Task: estimate the rev-vdW-DF2 result for WTe2 in Pmn21.
Answer: volume 26.9 Å³/atom

Task: estimate the PET-OMat-S (machine-learned potential) result for In$_2$Al$_2$NAs$_3$ in #25.
Answer: volume 22.3 Å³/atom

Task: estimate the PET-OMat-S+D3(BJ) (machine-learned potential) result for Sr2Ca6SiGe3 in Pm.
Answer: volume 28.1 Å³/atom

Q: What does PBEsol give for Ca$_3$Au$_6$Si$_5$Ge in #42?
A: The volume is 18.9 Å³/atom.

Task: estimate the r²SCAN+rVV10 result for Ta$_2$MoCo$_9$ in #164.
Answer: volume 11.4 Å³/atom

Task: estimate the PET-OMat-S (machine-learned potential) result for ordered Mg$_{0.5}$Zn$_{0.5}$Se$_{0.125}$Te$_{0.875}$ in #25.
Answer: volume 31.1 Å³/atom

Q: What does PET-OMat-S (machine-learned potential) give for Ti4Cu5Ag in Cmmm?
A: The volume is 14.6 Å³/atom.

Task: estimate the PET-OMAD-S (machine-learned potential) result for HfTiAs in #139.
Answer: volume 16.9 Å³/atom

Task: estimate the r2SCAN result for Nb$_6$IrAu in #200.
Answer: volume 17.4 Å³/atom

Task: estimate the HSE06 result for Ba$_2$SnTe$_3$ in #15.
Answer: volume 40.7 Å³/atom

Q: What does r2SCAN give for SrAg$_2$Al$_2$ in #139?
A: The volume is 22.1 Å³/atom.

Q: What does r2SCAN give for CsSmS$_2$ in #166?
A: The volume is 30.9 Å³/atom.

As measured, SnS (Pnma) has a volume of 24.31 Å³/atom (diffraction).
Q: What does r²SCAN-L give for SnS in P4/nmm (remark: doubtful: it relaxed to a cell whose proportions differ from the given one's by over 8%)?
A: The volume is 26.5 Å³/atom.

Q: What does PBEsol give for YPd2Sn2 in P4/nmm?
A: The volume is 21.1 Å³/atom.

Task: estimate the r2SCAN result for NbPtGe in #187.
Answer: volume 16.0 Å³/atom

Q: What does r2SCAN give for Y$_4$SbP$_2$Bi in #123?
A: The volume is 26.9 Å³/atom.

Task: estimate the r2SCAN result for HfZr$_2$Au$_2$NiAl$_3$ in #38.
Answer: volume 17.5 Å³/atom

Q: What does PBEsol give for LaScPt2O8 in P-1?
A: The volume is 13.5 Å³/atom.

Q: What does r2SCAN give for V$_8$Ni in #139?
A: The volume is 12.9 Å³/atom.

Task: estimate the r²SCAN-L result for SrRh$_2$O$_6$ in #162.
Answer: volume 13.9 Å³/atom

Q: What does MEAM (force field) give for V4Pt in R-3m?
A: The volume is 14.1 Å³/atom.

Q: What does r2SCAN give for Cs4Ac3YTe8 in C2/m?
A: The volume is 44.9 Å³/atom.

In experiments on ZrGeO4 (I41/a), the volume is 10.41 Å³/atom (diffraction).
Q: What does r2SCAN give for scheelite-type ZrGeO$_4$?
A: The volume is 10.5 Å³/atom.

Task: estimate the PBEsol result for TiPdP in Pnma.
Answer: volume 14.0 Å³/atom

Q: What does MACE-MPA-0 (machine-learned potential) give for Ni$_2$AuGa in #51?
A: The volume is 13.3 Å³/atom.

As measured, Mg2GeO4 (Fd-3m) has a volume of 10.01 Å³/atom (diffraction).
Q: What does r²SCAN+D3(BJ) give for γ-Mg$_2$GeO$_4$?
A: The volume is 9.9 Å³/atom.

Task: estimate the PET-OMAD-S (machine-learned potential) result for ordered Mg$_{0.5}$Hg$_{0.5}$S in #8.
Answer: volume 21.6 Å³/atom

Task: estimate the PBEsol result for Mn2Co3Ge in P-3m1.
Answer: volume 11.2 Å³/atom

Q: What does r2SCAN give for Zr$_4$Ti$_4$CuAg$_3$ in #107?
A: The volume is 18.7 Å³/atom.

Task: estimate the SevenNet-0 (machine-learned potential) result for TiNb$_3$Ir$_4$Co$_4$ in #44.
Answer: volume 14.0 Å³/atom

Q: What does r2SCAN give for FeAsSe in #14?
A: The volume is 15.7 Å³/atom.

Q: What does r2SCAN give for La$_2$PdNiSb$_2$ in #187?
A: The volume is 24.7 Å³/atom.